Calculated properties

Formula & Symmetry & Case & Functional & Remark & Result & observed \\
\hline
Ag$_{2}$GeS$_{2}$Te & Imm2, no. 44 & - & r²SCAN & - & lattice parameter along the a axis 4.136 Å; b lattice parameter 12.02 Å; lattice parameter c 6.104 Å; mass density 5.256 g/cc; nearest-neighbor distance averaged over all atoms 2.390 Å; average bond length from Ag to its 4 closest atoms 2.612 Å & - \\
KLiO & Cmce, no. 64 & applied [100]–[010] shear of +1.5% & HSE06 & - & calculated band gap E$_{g}$ 4.12 eV & - \\
SrC2 & C2/m & on the lattice of CaC2 & HSE06 & - & calculated direct band gap 3.511 eV & - \\
Cu2ZnSnS3Se & P1 & - & HSE06 & - & calculated band gap E$_{g}$ 1.20 eV & - \\
Ge$_{2}$RuNbO$_{6}$ & R3, no. 146 & - & r²SCAN & - & DOS within ~0.2 eV of E$_{F}$ 0.367 states/eV per atom; spin polarization around the Fermi energy -70.52 %; largest local magnetic moment (spin contribution) 0.553 μB & - \\
CdZn3Se4 & R3m & at 3 GPa & PET-OMAD-S (machine-learned potential) & - & lowest zone-center optical phonon frequency (negative if imaginary) 29.90 cm^-1 & - \\
K$_{2}$CdZrO$_{4}$ & I$\bar{4}$, no. 82 & - & HSE06 & doubtful: it relaxed to a cell whose proportions differ from the given one's by over 8%; without LO-TO splitting & highest Γ-point phonon frequency 735 cm^-1 & - \\
NbMoCN & R3m & on the lattice of NbZrCN & r²SCAN & - & nearest-neighbor distance averaged over all atoms 2.182 Å; average distance from the Mo site to its 6 nearest neighbors 2.311 Å & - \\
Na$_{6}$OS$_{2}$ & P$\bar{3}$m1, no. 164 & - & SevenNet-l3i5+D3(BJ) (machine-learned potential) & without LO-TO splitting & highest Γ-point phonon frequency 419 cm^-1 & - \\
LuMo$_{5}$ & P4/mmm, no. 123 & - & TM & - & DOS within ~0.2 eV of E$_{F}$ 0.760 states/eV per atom & - \\
chalcopyrite ZnGeAs2 & I-42d & - & r2SCAN+D3(BJ) & - & volume per atom 22.2 Å^3/atom & volume = 22.40 Å³/atom (diffraction) \\
SrRhSi$_{6}$ & P4/mmm, no. 123 & - & PET-MAD-S 1.6 (machine-learned potential) & - & ΔH$_{f}$ -0.26 eV per atom & - \\